Computed values

- L12 Fe3Ga (Pm-3m), +2% biaxial strain in the (001) plane: vdW-DF2 V/N 13.1 Å³ per atom; vs expt.: unstrained Fe3Ga (Pm-3m): volume 12.67 Å³/atom (diffraction)
- AlTi2C MAX phase: optB86b-vdW V/N 13.8 Å³ per atom
- Ag4ScZr3 (I4mm, No. 107): MACE-MPA-0 (machine-learned potential) V/N 20.1 Å³ per atom
- RuNi (P4/mmm, No. 123): PBEsol V/N 11.9 Å³ per atom
- WNb2Al9 (Fmmm): HSE06 V/N 15.4 Å³ per atom
- W2TiC2 (Immm, No. 71): HSEsol+SOC V/N 11.4 Å³ per atom
- Al2ZnCuY (I4mm, No. 107): MACE-MPA-0 (machine-learned potential) V/N 18.1 Å³ per atom
- LaSr2LiSe4 (P2/m, No. 10): LDA V/N 26.9 Å³ per atom
- InNi2Ti3 (P4/mmm, No. 123): PET-OMat-S (machine-learned potential) V/N 15.5 Å³ per atom
- CuRu2Nb (P4/mmm, No. 123): r²SCAN V/N 14.0 Å³ per atom
- B2NP (P-4m2), +1.5% biaxial strain in the (110) plane: PBEsol V/N 8.7 Å³ per atom
- AgAlS2 (silver aluminum sulfide) (P3m1, No. 156), ε_biax = -3% in the (0001) plane: PBEsol V/N 17.1 Å³ per atom; vs expt.: unstrained AgAlS2 (P3m1): volume 18.14 Å³/atom (diffraction)
- hexagonal tungsten carbide (P-6m2, No. 187), ε_biax = -1.5% in the (11-20) plane: PET-MAD-S 1.6 (machine-learned potential) V/N 10.3 Å³ per atom; vs expt.: unstrained WC (P-6m2): volume 10.38 Å³/atom (diffraction)
- FeSi2 (Fm-3m), +1% biaxial strain in the (111) plane: LDA V/N 12.5 Å³ per atom; vs expt.: unstrained FeSi2 (P4/mmm): volume 12.88 Å³/atom (diffraction)
- Ti2Pb (Cmcm): PBEsol V/N 18.5 Å³ per atom
- Nb5TaS6 (P-31m, No. 162), ε_biax = +3% in the (0001) plane: MACE-MPA-0 (machine-learned potential) V/N 16.2 Å³ per atom
- InCuPd2 (P4/mmm, No. 123): LDA V/N 14.5 Å³ per atom
- Cd4SnSe5 (I-4, No. 82): PBEsol V/N 29.8 Å³ per atom
- VRb2F4 (I4/mmm, No. 139), ε_biax = -0.5% in the (001) plane: HSE06 V/N 17.4 Å³ per atom
- BeLi2Cl4 (I-42m): HSE06 V/N 22.0 Å³ per atom
- CdBeO2 (I-42d, No. 122), at a pressure of 4.5 GPa: PET-MAD-S 1.6 (machine-learned potential) V/N 10.0 Å³ per atom
- WPbBaO6 (P312, No. 149), at a pressure of 4 GPa: PET-OMat-S (machine-learned potential) V/N 16.4 Å³ per atom
- FeB-type TiSi (Pnma), +0.8% biaxial strain in the (100) plane: PET-MAD-S 1.6 (machine-learned potential) V/N 15.0 Å³ per atom
- TiScSi (P4/nmm, No. 129): r²SCAN V/N 18.1 Å³ per atom
- Al3GaInP5 (Imm2, No. 44), ε_biax = +0.5% in the (001) plane: r²SCAN V/N 21.6 Å³ per atom
- Lu2S (P6_3mc, No. 186): SevenNet-l3i5 (machine-learned potential) V/N 23.6 Å³ per atom
- Al4Y3Ge2 (P-62m, No. 189): LAK V/N 20.6 Å³ per atom
- Cu2Co2PtNi (P4/mmm), +1% biaxial strain in the (001) plane: PBEsol V/N 11.7 Å³ per atom
- Zr2S3Te (P3m1, No. 156), ε_biax = -0.5% in the (0001) plane: r²SCAN+rVV10 V/N 24.6 Å³ per atom
- Cu4TiTe4 (I-42m): HISS V/N 24.2 Å³ per atom
- NaK3Cs2H4F2 (C2, No. 5): BEEF-vdW V/N 25.3 Å³ per atom
- Cr2LaSi2C (P4/mmm, No. 123), uniaxial strain ε = +0.5% along [001]: SevenNet-0 (machine-learned potential) V/N 14.7 Å³ per atom